formula & space group & system & method & remark & result & lab value \\
\hline
LuAgO2 & P63/mmc & - & PBEsol & - & bulk modulus 123 GPa & - \\
MgO & Pm-3m & at 8 GPa & r2SCAN & - & CBM effective mass 0.33 mₑ & - \\
Cd6SSe2Te3 & Pmm2 & - & PBEsol & - & V/N 30.4 Å3/atom & - \\
KFeO6I & P312 & at p = 5 GPa & LDA & - & net spin moment 0.22 μB/atom & - \\
Sc3SiS2 & Immm & - & r2SCAN+D3(BJ) & - & DOS near EF (about ±0.2 eV) 0.287 states/eV per atom & - \\
CrPt & P4/mmm & - & PBEsol+SOC & - & DOS near EF (about ±0.4 eV) 0.929 states/eV per atom; highest spin moment of any atom 1.865 μ_B; maximum on-site orbital magnetic moment (absolute value) 0.011 μ_B & CrPt (CuAu (L1_0) type, P4/mmm): ordered moment = 2.24 μB (for Cr, 298 K, neutron diffraction) \\
Zr2NiGa & P4/mmm & - & r2SCAN & - & DOS near EF (about ±0.2 eV) 0.871 states/eV per atom; mean Fermi velocity ⟨vF⟩ 3.020 10⁵ m/s & - \\
PtCo3Ge2 & P-6m2 & - & r2SCAN & - & crystallographic density Dx 11.09 g/cm3; average nearest-neighbour interatomic distance 2.400 angstrom; a-axis lattice constant 4.162 angstrom; cell parameter along the c axis 5.164 angstrom; average first-shell bond length around the Co site 2.674 angstrom & - \\
Ba2WO5 & Pnma & +1.5% biaxial strain in the (001) plane & HSE06 & - & a-axis lattice constant 7.555 angstrom; cell length b 5.813 angstrom; cell parameter along the c axis 11.38 angstrom; crystallographic density Dx 7.154 g/cm3; average nearest-neighbour interatomic distance 2.089 angstrom; d_min(Ba–first shell) 2.596 angstrom & Ba2WO5 (Pnma): a = 7.383, b = 5.714, c = 11.47 Å (single crystal, single-crystal X-ray diffraction, on the paper's own axes) \\
Co7Ni5 & Pmm2 & - & r2SCAN & doubtful: it includes the strain energy of another functional's geometry & E_f 0.00 eV/atom & - \\
ScTlSe2O8 & P-3m1 & - & LDA & doubtful: it includes the strain energy of another functional's geometry & E_f -1.54 eV/atom & - \\
AuPSe2 & Pm & - & rev-vdW-DF2 & - & lowest q = 0 optical phonon frequency ν_opt (minus sign if imaginary) 22.90 cm^-1 & - \\